Calculated properties

CrOBr, 2D form; HSE06; theoretical VBM–CBM gap 3.01 eV
Al2SeS (P-6m2, no. 187), pressurized to 4 GPa; GW (G₀W₀@PBE); theoretical VBM–CBM gap 1.75 eV
Cs2Pb2Cl3Br3 (Cm), +0.8% biaxial strain in the (100) plane; HSE06@PBE; theoretical VBM–CBM gap 2.25 eV; vs expt.: unstrained CsPbBr1.5Cl1.5 (alloy, Pnma): band gap = 2.72 eV
intermetallic Pt3Cd3Sn2 (Pm, no. 6), biaxial ε∥ = -3%, (001) plane; PBEsol; theoretical VBM–CBM gap 0.00 eV
SrMgI4 (R-3m); HSE06@PBE; theoretical VBM–CBM gap 2.67 eV
HfZrS4 (hafnium zirconium sulfide) (P-3m1, no. 164), pressurized to 2 GPa; GW (G₀W₀@PBE); theoretical VBM–CBM gap 1.27 eV
Ga2Al2SbAs3 (Fmm2, no. 42), shear strain of +1.8% between the [001] and [010] directions; HSE06@PBE; theoretical VBM–CBM gap 1.20 eV
MoPt2-type CrNi2 (Immm); PBEsol; theoretical VBM–CBM gap 0.00 eV
Cd2SSe (P4/nmm, no. 129); HSE06; theoretical VBM–CBM gap 0.57 eV
B1 AlN; WC; theoretical VBM–CBM gap 4.58 eV; vs expt.: AlN (wurtzite, P63mc): band gap = 6.2 eV (300 K, direct)
HfWO5 (hafnium tungsten oxide) (Pmn21, no. 31); PBE; theoretical VBM–CBM gap 0.96 eV
ZnHgSSe (P3m1), at 1 GPa; HSE06@PBE; theoretical VBM–CBM gap 1.23 eV
intermetallic Fe7CoPtNi5 (P4mm, no. 99); WC; theoretical VBM–CBM gap 0.00 eV
Ge3C (P3m1, no. 156); SCAN; theoretical VBM–CBM gap 0.00 eV
2H-AlP; r2SCAN0; theoretical VBM–CBM gap 3.59 eV; vs expt.: AlP (zincblende, F-43m): band gap = 2.45 eV (298 K, indirect)
InGaSe2 (indium gallium selenide) (R3m, no. 160), biaxial ε∥ = -1.6%, (0001) plane; r2SCAN+D3(BJ); theoretical VBM–CBM gap 1.11 eV
NbMo3S7Se (Pm, no. 6), biaxial ε∥ = +3%, (001) plane; rev-vdW-DF2; theoretical VBM–CBM gap 0.00 eV
Cd2Zn2S3Se (R3m), +3% uniaxial strain along [0001], other dimensions held; r2SCAN+D3(BJ); theoretical VBM–CBM gap 0.80 eV
Ta4VC5 (C2/m), at 6 GPa; r²SCAN; theoretical VBM–CBM gap 0.00 eV
LaB12Pb (P4/mmm), -1% biaxial strain in the (001) plane; PBEsol; theoretical VBM–CBM gap 0.00 eV
InP (indium phosphide); PW91; theoretical VBM–CBM gap 0.42 eV; vs expt.: band gap = 1.35 eV (cubic (-43m))
Nb4CN3 (Cmmm), +3.38% shear strain between [001] and [010]; r2SCAN+rVV10; theoretical VBM–CBM gap 0.00 eV
TiCl4 (titanium chloride) (P2/c, no. 13); HSE06; theoretical VBM–CBM gap 3.67 eV
SnPt2S6 (P-31m), -1% biaxial strain in the (0001) plane; GLLB-SC; theoretical VBM–CBM gap 1.60 eV